hybrid DFT (HSE06) gives CdZnGe2Sb4 (I-4) an energy of formation of -0.04 eV per atom.

DFT-PBEsol gives L21 MgNi2Sb an energy of formation of -0.25 eV per atom.

MS-B86bl gives AlGaV2O8 (C2/m) an energy of formation of -2.24 eV per atom.

MS2 predicts that BaTiS3 (barium titanium sulfide) (R-3c) (remark: doubtful: it includes the strain energy of another functional's geometry) has an energy of formation of -1.80 eV per atom.

DFT (r2SCAN) gives Zr2TeS (Pmc21) an energy of formation of -1.28 eV per atom.

DFT (r2SCAN) predicts that In2Ga2Se2STe (Cm) (remark: doubtful: it includes the strain energy of another functional's geometry) has an energy of formation of -0.61 eV per atom.

PET-MAD-S 1.6 (machine-learned potential) gives Nb4WMo3 (P4/mmm) an energy of formation of -0.07 eV per atom.

PET-OMAD-S (machine-learned potential) predicts that Sn5Ge2Si3 (R3m) has an energy of formation of 0.16 eV per atom.

PBEsol+D3 predicts that InSbO4 (indium antimonate) (Cmcm) (remark: doubtful: it includes the strain energy of another functional's geometry) has an energy of formation of -1.39 eV per atom.

revTPSS predicts that CaNi (P63/mmc) (remark: doubtful: it includes the strain energy of another functional's geometry) has an energy of formation of 0.09 eV per atom.

RPA@r2SCAN predicts that TaBrCl (P3m1) (remark: doubtful: the cells may be in different spin or electronic states, so their differences needn't come from the stated change) has an energy of formation of -0.79 eV per atom.

DFT-PBEsol gives IrPdGe4 (P4/mmm) an energy of formation of -0.26 eV per atom.

In the lab, YPd (phase not stated) shows a formation enthalpy of -190 kJ/mol (298 K, high temperature calorimetry). DFT-PBEsol gives YPd (Cmcm) an energy of formation of -0.89 eV per atom.

hybrid DFT (HSE06) predicts that MgTiCu4 (Cmmm) has an energy of formation of -0.07 eV per atom.

hybrid DFT (HSE06) predicts that Mg2BeHgZn2Te6 (C2) (remark: doubtful: it includes the strain energy of another functional's geometry) has an energy of formation of -0.65 eV per atom.

r2SCAN+D3(BJ) gives In2SbP (P-4m2) an energy of formation of -0.23 eV per atom.

hybrid DFT (HSE06) predicts that CaLaNiCu (Amm2) has an energy of formation of -0.17 eV per atom.

hybrid DFT (HSE06) predicts that Nb2Ru (P-3m1) has an energy of formation of -0.38 eV per atom.

As measured, CoSb2 (P21/c) has a formation enthalpy of -13 kcal/mol (single crystal, 298 K). BLYP gives CoSb2 (cobalt diantimonide) (I4/mcm) an energy of formation of 0.32 eV per atom.

hybrid DFT (HSE06) gives CsAlC2S3O3 (P1) an energy of formation of -1.08 eV per atom.

Experiment gives Ti3Cu4 (I4/mmm) a formation enthalpy of -68 kJ/mol, or -0.1 eV/atom (calorimetry). r2SCAN+rVV10 predicts that Ti3Cu4 (I4/mmm) has an energy of formation of -0.15 eV per atom.

hybrid DFT (HSE06) gives YMgAl4 (F-43m) an energy of formation of -0.28 eV per atom.

SevenNet-0 (machine-learned potential) predicts that TiSi4C5 (P3m1) has an energy of formation of -0.27 eV per atom.

DFT (r2SCAN) gives Sc2PN (R-3m) an energy of formation of -1.75 eV per atom.